Calculated properties

SSnO4 (space group Cmmm) by PBEsol => calculated density 5.321 g/cm^3, mean NN distance 1.959 Å, unit cell dimension a 6.474 Å, unit-cell edge length b 6.583 Å, lattice parameter c 3.145 Å, mean distance between the sulfur site and the 6 closest atoms 1.959 Å; vs experimental value: SSnO4 (Pnma): density 4.15 g/cm³
spinel Ni<sub>3</sub>S<sub>4</sub>, ε<sub>biax</sub> = -1.6% in the (001) plane by PBEsol => calculated density 5.096 g/cm^3, mean NN distance 2.166 Å, minimum distance from Ni to its nearest neighbors 2.140 Å, first-shell Ni bond distance (max.) 2.256 Å, strain perpendicular to the (001) plane 1.607 %; vs experimental value: unstrained Ni3S4 (Fd-3m): density 4.7458 g/cm³ (300 K)
Re<sub>4</sub>MgO<sub>8</sub> (space group R-3m) by PBEsol => calculated density 10.37 g/cm^3, mean NN distance 2.070 Å, unit cell dimension a 5.421 Å, lattice parameter c 16.93 Å, mean distance between the rhenium site and the 6 closest atoms 2.075 Å
MgGa2As2 (space group Cmmm) by LDA => calculated density 5.329 g/cm^3, mean NN distance 2.581 Å, unit cell dimension a 3.727 Å, unit-cell edge length b 19.27 Å, lattice parameter c 2.721 Å, mean distance between the magnesium site and the 6 closest atoms 2.767 Å
Ag (space group Im-3m) by r2SCAN => calculated density 10.29 g/cm^3, mean NN distance 2.828 Å, unit cell dimension a 3.266 Å, d<sub>min</sub>(Ag–any atom) 2.828 Å; vs experimental value: Ag (fcc, Fm-3m): density 10.47 g/cm³ (293 K)
Mo<sub>3</sub>Hf<sub>2</sub>SiCN<sub>3</sub> (space group Imm2) by PBEsol => calculated density 9.695 g/cm^3, mean NN distance 2.143 Å, unit cell dimension a 3.084 Å, unit-cell edge length b 4.356 Å, lattice parameter c 18.53 Å
SnPtCuIn (space group F-43m) by PBE => calculated density 10.68 g/cm^3, mean NN distance 2.918 Å, unit cell dimension a 6.740 Å, mean distance between the indium site and the 8 closest atoms 2.918 Å
Sc<sub>2</sub>Ge<sub>2</sub>Se<sub>5</sub> (space group P-3m1) by rev-vdW-DF2 => calculated density 4.956 g/cm^3, mean NN distance 2.717 Å, unit cell dimension a 3.913 Å, lattice parameter c 15.92 Å, average distance from the Se site to its first coordination shell 2.772 Å
CuSO<sub>4</sub> (space group Pnma) by PBEsol => calculated density 3.925 g/cm^3, mean NN distance 1.556 Å, unit cell dimension a 8.395 Å, unit-cell edge length b 6.613 Å, lattice parameter c 4.865 Å, mean distance between the copper site and the 6 closest atoms 2.104 Å; vs experimental value: density 3.902 g/cm³ (chalcocyanite, synthetic, from X-ray cell), a = 8.39, b = 6.69, c = 4.83 Å (diffraction, on the paper's own axes)
SnTaRu<sub>2</sub> (space group Fm-3m) by PBEsol => calculated density 13.22 g/cm^3, mean NN distance 2.735 Å, unit cell dimension a 6.317 Å, mean distance between the tantalum site and the 8 closest atoms 2.735 Å
Al<sub>2</sub>Ga<sub>2</sub>SbAs<sub>3</sub> (space group R3m) by PBE => calculated density 4.464 g/cm^3, mean NN distance 2.505 Å, unit cell dimension a 4.141 Å, lattice parameter c 40.57 Å, mean distance between the antimony site and the 4 closest atoms 2.618 Å
ZnKF<sub>3</sub> fluoroperovskite, -2.4% strain applied along the [001] axis by PBE => calculated density 3.850 g/cm^3, mean NN distance 2.216 Å, minimum distance from F to its nearest neighbors 2.014 Å, first-shell F bond distance (max.) 2.079 Å, average transverse strain 0.734 %; vs experimental value: unstrained ZnKF3 (cubic perovskite, Pm-3m): density 4.024 g/cm³ (295 K, X-ray density)
AlIn<sub>3</sub>Sb<sub>4</sub> (space group Pmm2) by PBEsol => calculated density 5.372 g/cm^3, mean NN distance 2.746 Å, unit cell dimension a 4.551 Å, unit-cell edge length b 9.101 Å, lattice parameter c 6.407 Å, mean distance between the antimony site and the 4 closest atoms 2.784 Å
marcasite-type OsAs<sub>2</sub> by LDA => calculated density 11.27 g/cm^3, mean NN distance 2.434 Å, unit cell dimension a 5.408 Å, unit-cell edge length b 6.172 Å, lattice parameter c 3.001 Å, mean distance between the osmium site and the 6 closest atoms 2.461 Å; vs experimental value: density 11.19 g/cm³ (marcasite, from X-ray cell), a = 5.406, b = 6.175, c = 2.994 Å (298 K, diffraction, on the paper's own axes)
TiSnPb<sub>2</sub>O<sub>6</sub> (space group P4/mmm) by LDA => calculated density 8.993 g/cm^3, mean NN distance 2.114 Å, unit cell dimension a 3.977 Å, lattice parameter c 7.904 Å, mean distance between the tin site and the 6 closest atoms 2.009 Å
Co<sub>3</sub>Cs<sub>2</sub>N<sub>2</sub>S (space group P6/mmm) by LDA => calculated density 4.306 g/cm^3, mean NN distance 2.294 Å, unit cell dimension a 5.895 Å, lattice parameter c 6.441 Å, mean distance between the cobalt site and the 2 closest atoms 1.702 Å
NbYCa<sub>2</sub>O<sub>6</sub> (space group Cc) by r2SCAN => calculated density 4.038 g/cm^3, mean NN distance 2.067 Å, unit cell dimension a 12.17 Å, unit-cell edge length b 8.124 Å, lattice parameter c 6.169 Å, ∠(a, c) of the conventional cell 105.2 degrees
NbAlPb<sub>2</sub>O<sub>6</sub> (space group P4/mmm) by LDA => calculated density 8.828 g/cm^3, mean NN distance 2.065 Å, unit cell dimension a 3.915 Å, lattice parameter c 7.736 Å, mean distance between the niobium site and the 6 closest atoms 1.961 Å
Al<sub>2</sub>RuRh (space group P4/mmm) by PBE => calculated density 7.937 g/cm^3, mean NN distance 2.598 Å, unit cell dimension a 4.235 Å, lattice parameter c 3.008 Å, mean distance between the ruthenium site and the 8 closest atoms 2.598 Å
ZrTe<sub>2</sub> (space group P-3m1) by PBE+D3(BJ) => calculated density 6.756 g/cm^3, mean NN distance 2.887 Å, unit cell dimension a 3.877 Å, lattice parameter c 6.541 Å, mean distance between the zirconium site and the 6 closest atoms 2.887 Å; vs experimental value: density 6.38 g/cm³, a = 3.95 Å (CdI2 type)
AgMo<sub>2</sub>Te<sub>4</sub> (space group Fd-3m) by PBEsol => calculated density 7.149 g/cm^3, mean NN distance 2.696 Å, unit cell dimension a 11.46 Å, mean distance between the molybdenum site and the 6 closest atoms 2.760 Å
V3Sb2Se3 (space group P-62m) by PBEsol => calculated density 6.763 g/cm^3, mean NN distance 2.553 Å, unit cell dimension a 7.163 Å, lattice parameter c 3.500 Å, mean distance between the antimony site and the 6 closest atoms 2.823 Å
Ga<sub>3</sub>PAs<sub>2</sub> (space group I-4m2) by PBE => calculated density 4.752 g/cm^3, mean NN distance 2.443 Å, unit cell dimension a 4.008 Å, lattice parameter c 16.96 Å, mean distance between the gallium site and the 4 closest atoms 2.453 Å
WSeTe (space group P-6m2) by PBE+D3(BJ) => calculated density 9.841 g/cm^3, mean NN distance 2.631 Å, unit cell dimension a 3.385 Å, lattice parameter c 13.28 Å, mean distance between the tungsten site and the 6 closest atoms 2.631 Å
Nb<sub>5</sub>HfN<sub>6</sub> (space group R32) by r2SCAN => calculated density 9.329 g/cm^3, mean NN distance 2.208 Å, unit cell dimension a 5.185 Å, lattice parameter c 16.68 Å, mean distance between the hafnium site and the 6 closest atoms 2.234 Å
Mg<sub>2</sub>PbS<sub>2</sub>Se (space group P3m1) by PBE => calculated density 3.907 g/cm^3, mean NN distance 2.566 Å, unit cell dimension a 4.194 Å, lattice parameter c 11.13 Å, mean distance between the magnesium site and the 4 closest atoms 2.548 Å
Se (space group Pbam) by PBE+D3(BJ) => calculated density 5.946 g/cm^3, mean NN distance 2.614 Å, unit cell dimension a 3.987 Å, unit-cell edge length b 7.965 Å, lattice parameter c 2.778 Å, d<sub>min</sub>(Se–any atom) 2.614 Å; vs experimental value: Se (α, blue, hexagonal, P3121): density 4.79 g/cm³ (293 K)
ScLa2AlO6 (space group R3) by PBE => calculated density 5.424 g/cm^3, mean NN distance 2.071 Å, unit cell dimension a 5.823 Å, lattice parameter c 13.94 Å, mean distance between the lanthanum site and the 6 closest atoms 2.446 Å
Sn<sub>3</sub>CdO<sub>4</sub> (space group Pm-3m) by PBEsol => calculated density 7.257 g/cm^3, mean NN distance 2.479 Å, unit cell dimension a 4.958 Å, mean distance between the tin site and the 6 closest atoms 2.479 Å
YSc<sub>3</sub>BN<sub>5</sub> (space group R3m) by PBE => calculated density 4.635 g/cm^3, mean NN distance 2.193 Å, unit cell dimension a 3.166 Å, lattice parameter c 37.71 Å, mean distance between the boron site and the 6 closest atoms 2.056 Å
CuCs<sub>2</sub>AsCl<sub>6</sub> (space group Fm-3m) by PBE => calculated density 3.787 g/cm^3, mean NN distance 2.779 Å, unit cell dimension a 10.27 Å, mean distance between the chlorine site and the 2 closest atoms 2.567 Å
OsSr<sub>2</sub>GeO<sub>6</sub> (space group Fm-3m) by PBE => calculated density 7.334 g/cm^3, mean NN distance 2.094 Å, unit cell dimension a 7.850 Å, mean distance between the osmium site and the 6 closest atoms 2.015 Å